orthorhombic intermetallic Sc₃Cu₂Ga₃ in Cmcm, Ge-on-Ga substitution (10-fold site), 1-in-18 replacement; r2SCAN+SOC (remark: doubtful: it includes the strain energy of another functional's geometry); ΔE_sub: -0.31 eV
monoclinic Be₂Cl₃I in Cm, neutral Be monovacancy, 36 atoms/cell; r2SCAN+D3(BJ); calculated max. energy gap near E_F: 4.046 eV; calculated E_LUMO − E_HOMO: 1.617 eV
trigonal NaSrLaF₆ (sodium strontium lanthanum fluoride) in P3; evGW0@r2SCAN; calculated max. energy gap near E_F: 12.04 eV; calculated E_LUMO − E_HOMO: 12.04 eV
monoclinic Cu₂GeS₃; BEEF-vdW; calculated VBM–CBM gap: 0.28 eV; vs measured: band gap 1.59 eV (exciton photoluminescence)
orthorhombic intermetallic Co₃Cu₂Al₈ in Cmmm; PET-OMat-S (machine-learned potential); ΔE_f: -0.36 eV atom⁻¹
rhombohedral Mg₂Pb₃S₄Se(11-20) slab in R-3m, film thickness 4.0 Å; HSE06; electron affinity (EA): 2.59 eV
BaPtAuBi2 in P21/m, (010) surface, 9.8 Å film; r2SCAN+SOC (remark: doubtful: it includes the strain energy of another functional's geometry); γ_surf: 0.56 J/m2
tetragonal intermetallic V₃Rh₂ in I4/mmm; WC; electronic DOS in a window of about ±0.2 eV centered on the Fermi energy: 1.164 states/eV per atom
CrNi5 in P4/mmm, (110) surface, 8.6 Å film; r²SCAN (remark: doubtful: the cells may be in different spin or electronic states, so their differences needn't come from the stated change); net magnetic moment μ: 1.05 Bohr magnetons per atom
cubic Sc₂Co₆B (scandium cobalt boride) in Fm-3m, neutral B monovacancy, 36 atoms/cell; PBEsol+DMFT; maximum PM-phase persistent d-shell moment: 0.619 μB; largest instantaneous d-shell moment m_inst: 1.523 μB
LaAg6Al2 in P4/mmm, neutral La vacancy, 36-atom cell, from the pure elements; r²SCAN; E_f: 4.25 eV
monoclinic ScAgSn₂Se₄ (scandium silver tin selenide) in P2/m, Mn-on-Ag substitution, 1-in-4 replacement; r2SCAN+rVV10 (remark: doubtful: the moment doesn't fit the electron count, so bands are partly filled on this k-mesh); net μ_spin per cell: 5.037 μB; maximum atom-resolved spin moment: 4.509 μB
Fe12GaGe3 in Imm2; r²SCAN; electronic DOS in a window of about ±0.4 eV centered on the Fermi energy: 0.550 states/eV per atom; spin polarization near E_F: -26.05 %; maximum atom-resolved spin moment: 2.529 μB
hP16-WB₃ in P6₃/mmc, neutral W interstitial, 48-atom supercell, B-rich conditions; MACE-MPA-0 (machine-learned potential); E_f: -0.12 eV
tetragonal Cs₅AgBr₄ (cesium silver bromide) in I4/mmm, (110)-oriented surface, film thickness 7.2 Å; r²SCAN; electron affinity (EA): 1.25 eV
tetragonal intermetallic SrGa₃Al₄ in P4/mmm, Sn-on-Al substitution, 1-in-16 replacement; WC; electronic DOS in a window of about ±0.4 eV centered on the Fermi energy: 0.300 states/eV per atom
trigonal Ba₃Ti₂InO₉ (barium titanium indium oxide) in P-3m1, neutral Ba monovacancy (site 1 of 2), 30-atom supercell, referenced to the pure elements; HSE06 (remark: doubtful: it includes the strain energy of another functional's geometry); E_f: 8.56 eV
tetragonal intermetallic Zr₂PdNi₃In₂ in P-4m2, neutral Zr antisite on the In site, 32 atoms/cell; PBEsol; electronic DOS in a window of about ±0.4 eV centered on the Fermi energy: 0.679 states/eV per atom
tetragonal Ba₂IrO₄ (barium iridium oxide) in I4/mmm, neutral Ir monovacancy, 35-atom supercell, referenced to the pure elements; mBEEF (remark: doubtful: it includes the strain energy of another functional's geometry); E_f: -0.10 eV
hexagonal intermetallic TiCrIr₆ in P-6m2, Fe-on-Ir substitution (site 2 of 2), 1-in-18 replacement; PBEsol; electronic DOS in a window of about ±0.4 eV centered on the Fermi energy: 0.674 states/eV per atom; spin polarization near E_F: -10.43 %; net μ_spin per cell: 0.592 μB; maximum atom-resolved spin moment: 1.526 μB
CeTeCl, slab cut parallel to the (001) plane, approximately 8 Å thick, with S on the outermost Te sites; r²SCAN; net magnetic moment μ: 0.33 Bohr magnetons per atom
FeAl in Pm-3m; PBEsol; electronic DOS in a window of about ±0.4 eV centered on the Fermi energy: 1.169 states/eV per atom; spin polarization near E_F: -57.82 %; maximum atom-resolved spin moment: 0.696 μB; vs measured: ordered moment 0 μB (for Fe)
CrRh3 in P63/mmc; LDA; electronic DOS in a window of about ±0.2 eV centered on the Fermi energy: 1.108 states/eV per atom; spin polarization near E_F: 15.01 %; maximum atom-resolved spin moment: 0.393 μB
montroydite (HgO) in Pnma, Bi substituting for Hg, 1 in 16; HSE06+D3(BJ); calculated max. energy gap near E_F: 1.111 eV; calculated E_LUMO − E_HOMO: 0.000 eV; vs measured: undoped HgO (Pnma): band gap 2.19 eV (powder, photoconductivity)